## antiperovskite Sr3PbO
r2SCAN results
remark: without LO-TO splitting
highest optical phonon frequency at Γ: 244 cm^-1

## tetragonal MoRh6Si in P4/mmm
PBEsol results
remark: without LO-TO splitting
highest optical phonon frequency at Γ: 269 cm^-1

## tetragonal LiZnSbO4 in I-4
PBEsol results
remark: without LO-TO splitting
highest optical phonon frequency at Γ: 707 cm^-1

## tetragonal MgY2GeN4 in I-42m
r2SCAN results
remark: without LO-TO splitting
highest optical phonon frequency at Γ: 670 cm^-1

## monoclinic Mg4ZnCdS6 in C2/m, under an applied pressure of 5 GPa
PBEsol results
remark: without LO-TO splitting
highest optical phonon frequency at Γ: 394 cm^-1

## InGa3PAs3 in Amm2
SevenNet-0 (machine-learned potential) results
remark: without LO-TO splitting
highest optical phonon frequency at Γ: 302 cm^-1

## triclinic ZnIn2S2Se2 in P1
PET-OMat-S+D3(BJ) (machine-learned potential) results
remark: without LO-TO splitting
highest optical phonon frequency at Γ: 307 cm^-1

## monoclinic K2AcSbSe4 in P2/m
PBEsol results
remark: without LO-TO splitting
highest optical phonon frequency at Γ: 164 cm^-1

## Sc2Sn in I4/mmm
HSE06 results
remark: without LO-TO splitting
highest optical phonon frequency at Γ: 223 cm^-1

## AlB2-type VB2 in P6/mmm, -1.5% uniaxial strain along [0001]
HSE06 results
remark: without LO-TO splitting
highest optical phonon frequency at Γ: 959 cm^-1

## Hf3C in Immm
r2SCAN results
remark: without LO-TO splitting
highest optical phonon frequency at Γ: 596 cm^-1

## HgWO4 in I41/a
HSE06 results
remark: without LO-TO splitting
highest optical phonon frequency at Γ: 929 cm^-1
expt.: HgWO4 (C2/c): highest zone-centre phonon = 924 cm⁻¹ (powder, Raman scattering at ambient pressure)